First-principles data

Within r²SCAN, CrB-type ScGa is found to have a bulk elastic modulus of 83 GPa.

Within r2SCAN with spin–orbit coupling, lithium orthotantalate [I4/mmm, No. 139] is found to have a r2SCAN band gap with spin-orbit coupling of 2.08 eV. Experimentally, Li3TaO4 (alloy, Fm-3m) has a band gap of 4.65 eV.

Within r2SCAN+rVV10 shifted to the HSE06 gap, Cs4Cl3F [Cmmm, No. 65] is found to have an a-axis refractive index at 589 nm of 1.60, a refractive index for 589 nm light polarised parallel to the b-axis of 1.59 and a nc(589 nm) of 1.59.

Ta6CrPt [I4/mmm, No. 139] was studied in r²SCAN, where its real part of the dielectric function at 633 nm equals -7.3 and its imaginary part of the dielectric function at 633 nm equals 24.

ScAgZnIn [F-43m, No. 216] was studied in r²SCAN, where its average Bader volume per Sc atom equals 12.0 Å3, its average Bader volume per Ag atom equals 22.1 Å3, its average Bader volume per Zn atom equals 18.8 Å3 and its average Bader volume per In atom equals 21.3 Å3.

Tl3TaS4 [I-43m, No. 217] was studied in r2SCAN+rVV10, where its ΔE(VB1–VB2) equals 0.17 eV.

Ba3Ca3As4P2 [P-62m, No. 189] was studied in r2SCAN+rVV10, where its K/G equals 2.13, its longitudinal speed of sound equals 4.21 km/s, its speed of sound (transverse waves) equals 2.26 km/s, its average sound velocity equals 2.53 km/s, its θ_Debye equals 241 K and its κph,min equals 0.50 W m-1 K-1.

Fe5O2F8 [P21, No. 4] was studied in r2SCAN+U, where its K/G equals 2.85, its longitudinal speed of sound equals 6.34 km/s, its speed of sound (transverse waves) equals 3.10 km/s, its average sound velocity equals 3.48 km/s, its θ_Debye equals 457 K and its κph,min equals 1.4 W m-1 K-1.

silver hexafluorotitanate [P-31m, No. 162] was studied in r²SCAN, where its r²SCAN energy gap without spin-orbit interaction equals 2.95 eV.

ordered RbTa0.5Nb0.5O3 [Fm-3m, No. 225] was studied in r²SCAN, where its Nb–O nearest-neighbor distance equals 2.02 Å, its Ta–O nearest-neighbor distance equals 2.02 Å and its Rb–O nearest-neighbor distance equals 2.85 Å.

Within r²SCAN, Mg30ZnAlO32 [P4/mmm, No. 123] is found to have a heat of formation of -2.89 eV atom⁻¹.

Sr2CuO2F [R-3m, No. 166] was studied in r²SCAN, where its effective hole mass parallel to the ab plane equals 13 mₑ.